First-principles data

formula; space group; theory; remark; calculated band gap [eV]; lab value
In8O8Pt; Fm-3m; HSE; -; 1.8; -
Na3O4U; I4/mmm; HSE; -; 3.8; -
CrO6ScSr3; R-3c; HSE; -; 4.7; -
C11H11BrS3Si; P-1; r2SCAN+rVV10; -; 3.1; -
Be3Os; I4/mmm; HSE; -; 0.5; -
AlO3Si; P-31m; HSE; -; 6.8; -
CsGeI6Np; C2; r2SCAN+rVV10; -; 1.9; -
C9H12ClN; P-1; r2SCAN+rVV10; -; 3.0; -
sodium hexafluoroniobate; R-3; HSE; -; 7.7; -
ZnMoF6; P-31c; HSE; -; 2.2; -
AuBrTe2; Cm; HSE; -; 0.0; -
NiTe5Y6; C2/m; r2SCAN+rVV10; -; 0.0; -
CuS2Y; P212121; HSE; -; 2.1; -
marcasite-type sodium superoxide; -; HSE; -; 2.6; -
CaF8Na2Pu; I-4m2; HSE; -; 3.9; -
cesium copper trichloride; C2/m; HSE; -; 2.4; CsCuCl3 (perovskite): optical gap = 2.2 eV (film, direct, UV-Vis Tauc plot)
Ca2YWO6; C2/m; HSE; -; 1.4; -
Rb2MgO2; Ibam; HSE; -; 4.0; -
YCu2Zn5; Immm; r²SCAN; -; 0.0; -
RbCo2As2; I4/mmm; r²SCAN; -; 0.0; -
SrPrCuSe3; Pnma; r2SCAN+rVV10; 4f levels left out; 1.2; -
AsMo2S2; P21/m; HSE; -; 0.0; -
LiRaP; Pnma; HSE; -; 1.5; -
CrITe2; C2/m; HSE; -; 0.9; -
Co2F6Fe; C2/m; HSE; -; 3.5; -
O6SrW2; C2/m; HSE; -; 1.8; -
queitite (O15Pb4SSi3Zn2); -; HSE; -; 4.8; -
Ba3F10Zr; Cmcm; HSE; -; 8.3; -
O7RuY3; C2221; HSE; -; 2.3; -
Ba2O5W; Pnma; GW (G₀W₀@r2SCAN); -; 4.7; band gap = 3.9 eV (powder, UV-vis diffuse reflectance)
LaPrH2Cl4; P-6m2; HSE; 4f levels left out; 5.4; -
HfNa2PuS4; P2/m; HSE; -; 0.0; -